First-principles data

Crystal & Symmetry & System & Functional & Result & expt. \\
\hline
CaCo4O8 & R-3m & +1% uniaxial strain along [0001] & GGA-PBEsol & cell length a 5.574 Å; lattice constant c 16.35 Å; volumetric mass density 4.571 g/cm3; mean nearest-neighbor separation 1.908 Å; minimum distance from O to its nearest neighbors 1.855 Å; longest center-to-vertex distance in the O coordination polyhedron 1.883 Å & - \\
In & Pm-3m & - & PET-OMAD-S (machine-learned potential) & elastic modulus C11 90.66 GPa; elastic modulus C12 18.74 GPa; elastic modulus C44 -10.13 GPa & - \\
cubic Laves phase YAl2 & - & at 0.5 GPa & LAK & calculated band gap 0.00 eV & YAl2 (Fd-3m) at ambient pressure: band gap = 0 eV (a metal, no gap) \\
InGaN2 & P3m1 & -2% biaxial strain in the (0001) plane & GFN1-xTB (tight binding) & E(ε) − E(0) 6.099 meV/atom; half-trace of the in-plane stress tensor (compression negative) -3.388 GPa & - \\
Ruddlesden-Popper Sr2TiO4 & - & at 10 GPa & PET-OMAD-S (machine-learned potential) & lowest zone-centre optic mode frequency (negative when imaginary) 133.6 cm^-1 & - \\
In2GaAlAs4 & R3m & - & r2SCANh & calculated minimum direct band gap 0.875 eV & - \\
MgHgS2 & R3m & - & PET-MAD-S 1.6 (machine-learned potential) & lowest zone-centre optic mode frequency (negative when imaginary) 47.25 cm^-1 & - \\
AlB2-type TiB2 & P6/mmm & - & DFT-LDA & density of states within about 0.2 eV of the Fermi energy 0.127 states/eV per atom & - \\
Sb & Pm-3m & - & PBE+D3(BJ) & mean Fermi velocity ⟨v_F⟩ 15.78 10⁵ m/s & - \\
Sn2SeO3 & R-3m & - & GGA-PBEsol & calculated band gap 1.59 eV & - \\
VTaNbC3 & P-3m1 & P-3m1 order with 33% unlike pairs & rSCAN & density of states within about 0.4 eV of the Fermi energy 0.396 states/eV per atom & - \\
LiAlCl4 & - & sheet & GGA-PBEsol & E_vac − E_VBM 7.62 eV & - \\
YSc2Al2As5 & R3m & - & MACE-MPA-0 (machine-learned potential) & B_0 80 GPa & - \\
PtNi3 & C2/m & spins ferromagnetic & AM05 & heat of formation -0.02 eV/atom & - \\
InAlO3 & P63/mmc & on the lattice of InGaO3 & HSE & calculated minimum direct band gap 3.534 eV & - \\
MgVO3 & Cmcm & - & PBE0 & net magnetic moment μ 0.20 μB per atom & - \\